Simulation summary

(001)-oriented In2B surface (space group #58), 5.7 Å thick layer / PBE+D4 / work function: 3.88 eV
Au5Ag, thin film exposing the (110) face, approximately 8 Å thick, {210} in cubic notation, with platinum replacing the outermost gold / r²SCAN / work function: 5.23 eV
(010)-oriented Ni2GeSi surface (space group #11), 3.4 Å thick layer / r²SCAN / work function: 4.69 eV
(010)-oriented MnP-type PdGe surface, 5.4 Å thick layer / GGA-PBE / work function: 4.38 eV
NiSi, (001) film, about 9 Å thick, with Pt for the outermost Ni / DFT-LDA / work function: 5.11 eV
(100)-oriented Ti2BC surface (space group #11), 8.7 Å thick layer / GGA-PBE / work function: 3.10 eV
(100)-oriented CuZnAl4 surface (space group #97), 12.4 Å thick layer / GGA-PBEsol / work function: 4.36 eV
ScZn3 (space group P63/mmc), (0001) surface, 4.3 Å film / GGA-PBEsol / work function: 4.36 eV
(11-20)-oriented NiPt surface (space group #187), 8.0 Å thick layer / AM05 / work function: 4.74 eV
1T-TiSe2 (space group P-3m1), sheet, 3 layers / rev-vdW-DF2 / work function: 5.59 eV
NbSSe (space group R3m), sheet, 4 layers / PBE+D3(BJ) (remark: doubtful) / work function: 5.64 eV
VSe2 (space group #164), two-dimensional crystal, 2 layers thick / DFT-LDA (remark: not the ground state; doubtful) / work function: 5.33 eV [expt.: VSe2 (P-3m1): work function = 5 eV (film, 1 layer, 300 K, synchrotron photoemission)]
marcasite-type RuAs2 (space group Pnnm), (100) surface, 10.9 Å film / GGA-PBE / work function: 4.81 eV
fluorite-type Al2Cu (space group Fm-3m), (110) surface, 10.1 Å film / DFT-LDA / work function: 4.64 eV
(100)-oriented ramsdellite MnO2 surface, 9.0 Å thick layer / PBE+U (remark: not the ground state) / work function: 7.06 eV [expt.: MnO2 (β, P42/mnm): work function = 5.38 eV (pyrolytic, high vacuum after heat treatment)]
Ti2CTe2 (space group #139), two-dimensional crystal, 1-layer-thick film / rVV10 / work function: 4.66 eV
BiSb3Se6, Cd_Sb (site 1 of 3) in a sheet, sublattice concentration 1/6 / r²SCAN (remark: doubtful) / work function: 5.73 eV
(100)-oriented Fe2Ni3 surface (space group #12), 7.1 Å thick layer / GGA-PBEsol / work function: 4.41 eV
(010)-oriented WMoSi4 surface (space group #65), 3.9 Å thick layer / GGA-PBEsol / work function: 4.49 eV
(110)-oriented Ta surface (space group #229), 18.8 Å thick layer / GGA-PBE / work function: 4.74 eV [expt.: work function = 4.8 eV (bcc, single crystal, (110) face, thermionic emission)]
(100)-oriented rutile RhO2 surface, 8.9 Å thick layer / DFT-LDA / work function: 6.74 eV
(110)-oriented Mo surface, 13.2 Å thick layer / revPBE / work function: 4.41 eV [expt.: work function = 4.95 eV ((110) face)]
(11-20)-oriented CoNiSi4 surface (space group #166), 5.7 Å thick layer / rev-vdW-DF2 / work function: 4.97 eV
bulk Janus 3R-MoSSe, two-dimensional crystal, 4 layers thick / r²SCAN (remark: doubtful) / work function: 5.95 eV
(101)-oriented tetragonal BaFe2As2 surface, 7.5 Å thick layer / GGA-PBE (remark: doubtful) / work function: 3.11 eV [expt.: BaFe2As2 (122-type iron arsenide, I4/mmm): work function = 1.8 eV ((001) face, photoemission spectroscopy)]
(11-20)-oriented ZrTi2NbN4 surface (space group #160), 4.6 Å thick layer / r²SCAN / work function: 3.19 eV
(10-10)-oriented anti-CdI2-type Ti2O surface, 10.3 Å thick layer / DFT-LDA / work function: 3.37 eV
(111)-oriented L12 Fe3Ge surface, 4.1 Å thick layer / DFT-LDA / work function: 4.63 eV
(100)-oriented BaCoFeAs2 surface (space group #119), 7.7 Å thick layer / GGA-PBEsol (remark: doubtful) / work function: 3.50 eV
(100)-oriented WGeSi surface (space group #107), 8.1 Å thick layer / GGA-PBE / work function: 4.81 eV
(001)-oriented AuCuIn surface (space group #63), 4.5 Å thick layer / GGA-PBE / work function: 4.41 eV
(001)-oriented TiMoSi4 surface (space group #13), 5.9 Å thick layer / GGA-PBEsol / work function: 4.80 eV